Ba4SiGeO8 [Pmn21] | MS1 | theoretical lowest direct bandgap: 4.962 eV
ordered PbS<sub>0.4</sub>Se<sub>0.6</sub> [R3m] | rev-vdW-DF2 (remark: doubtful: it relaxed to a cell whose proportions differ from the given one's by over 8%) | theoretical lowest direct bandgap: 1.101 eV
rhombohedral GeTe, under uniaxial strain of +2% in the [11-20] direction | HSE | theoretical lowest direct bandgap: 1.063 eV
Ba2LaTaO6 [P21/c] | DD-PBE0+SOC | theoretical lowest direct bandgap: 5.779 eV
RbMg4P2Bi [P4/mmm] | HSE | theoretical lowest direct bandgap: 1.385 eV
rock-salt CaO [Fm-3m], +3.6% shear strain between [110] and [001] | B3LYP | theoretical lowest direct bandgap: 5.991 eV | E<sub>strained</sub> − E<sub>unstrained</sub>: 4.783 meV per atom | shear component of the stress tensor: 2.881 GPa [experimental value: unstrained CaO (NaCl structure, Fm-3m): smallest direct gap = 6.88 eV (2 K, at X)]
CuAl<sub>2</sub>PSe<sub>2</sub> [I-4m2] | r²SCAN | theoretical lowest direct bandgap: 1.338 eV
geikielite (MgTiO<sub>3</sub>), -4.5% axial strain along [0001] at fixed cross-section | DD-r2SCANH | theoretical lowest direct bandgap: 6.021 eV [experimental value: unstrained MgTiO3 (R-3): band gap = 3.7 eV (298 K)]
K2PtS2 [Cmc21] | evGW0@r2SCAN | theoretical lowest direct bandgap: 3.471 eV
SnS [P3m1], (0001) biaxial strain, ε = -0.75% | HSE | theoretical lowest direct bandgap: 1.965 eV [experimental value: unstrained SnS (orthorhombic puckered-layer (Pmcn), Pnma): smallest direct gap = 1.28 eV (300 K, polarized reflection/transmission)]
Ga<sub>2</sub>B<sub>4</sub>As<sub>3</sub>Sb<sub>3</sub> [P3m1] | HSE | theoretical lowest direct bandgap: 0.861 eV | directionally averaged hole effective mass (harmonic mean): 0.208 m0
ordered Sc<sub>0.5</sub>In<sub>0.5</sub>N [R-3m] | HSE | theoretical lowest direct bandgap: 3.820 eV
K2NiF4-type Ca<sub>2</sub>SiO<sub>4</sub> [I4/mmm] | r²SCAN | theoretical lowest direct bandgap: 5.691 eV
MgZnS2 [P3m1] | DD-RSH-CAM | theoretical lowest direct bandgap: 4.407 eV
KMg<sub>4</sub>Sb<sub>3</sub> [R-3m], (0001) biaxial strain, ε = +2% | evGW0@r2SCAN | theoretical lowest direct bandgap: 1.583 eV
ordered Hg<sub>0.5</sub>Zn<sub>0.5</sub>S<sub>0.5</sub>Se<sub>0.5</sub> [R3m], (0001) biaxial strain, ε = -1.5% | r²SCAN (remark: doubtful: the gap is so narrow that the bands may be crossed or inverted) | theoretical lowest direct bandgap: 0.071 eV
Pb<sub>3</sub>SnSeTe<sub>3</sub> [P4/mmm], biaxially strained by +3% in the (001) plane, cell otherwise fixed | r²SCAN | theoretical lowest direct bandgap: 0.237 eV
CsScCdI<sub>6</sub> [P312] | HSE | theoretical lowest direct bandgap: 3.168 eV | directionally averaged hole effective mass (harmonic mean): 2.026 m0 | polycrystalline shear modulus in the Voigt-Reuss-Hill approximation: 3.95 GPa | E<sub>Hill</sub>: 10.48 GPa | elastic constant C<sub>11</sub>: 20.66 GPa | elastic constant C<sub>12</sub>: 9.48 GPa
GaAl<sub>2</sub>N<sub>2</sub>As [P2<sub>1</sub>] | DD-r2SCANH | theoretical lowest direct bandgap: 3.499 eV
Sr<sub>4</sub>GeSe<sub>5</sub> [I4], in the Ca<sub>4</sub>GeSe<sub>5</sub> lattice | HSEsol | theoretical lowest direct bandgap: 2.683 eV
K<sub>2</sub>TeO<sub>4</sub> [I4/mmm] | HSE | theoretical lowest direct bandgap: 3.752 eV
rocksalt MgS | HSE | theoretical lowest direct bandgap: 4.871 eV
ZnIn<sub>4</sub>As<sub>4</sub>S [R3m] | HSE | theoretical lowest direct bandgap: 0.515 eV | directionally averaged hole effective mass (harmonic mean): 0.113 m0
AlTaO<sub>4</sub> [Cmmm], in the GaTaO<sub>4</sub> lattice | HSE | theoretical lowest direct bandgap: 3.488 eV
Na2H2S [C2/c] | mTASK | theoretical lowest direct bandgap: 7.405 eV
GaAl2BN4 [I-42m] | AM05 | theoretical lowest direct bandgap: 3.038 eV
AgCuZnSiTe4 [I-4] | HSE | theoretical lowest direct bandgap: 0.946 eV | directionally averaged hole effective mass (harmonic mean): 0.221 m0
SrCaSb [I4/mmm], at 2 GPa | HSE | theoretical lowest direct bandgap: 0.660 eV
Ba<sub>2</sub>GeO<sub>4</sub> [I4/mmm], under uniaxial strain of +1% in the [001] direction | HISS | theoretical lowest direct bandgap: 5.664 eV | E<sub>strained</sub> − E<sub>unstrained</sub>: 0.589 meV per atom | uniaxial stress σ (positive in tension): 1.269 GPa
MgZnSSe [R3m], -1.6% biaxial strain in the (10-10) plane | HSE | theoretical lowest direct bandgap: 3.055 eV
LaTaO<sub>4</sub> [P2/c] | r²SCAN | theoretical lowest direct bandgap: 4.653 eV
MgAl<sub>2</sub>GeN<sub>4</sub> [I-42m], biaxially strained by +3% in the (100) plane, cell otherwise fixed | MN15 | theoretical lowest direct bandgap: 5.891 eV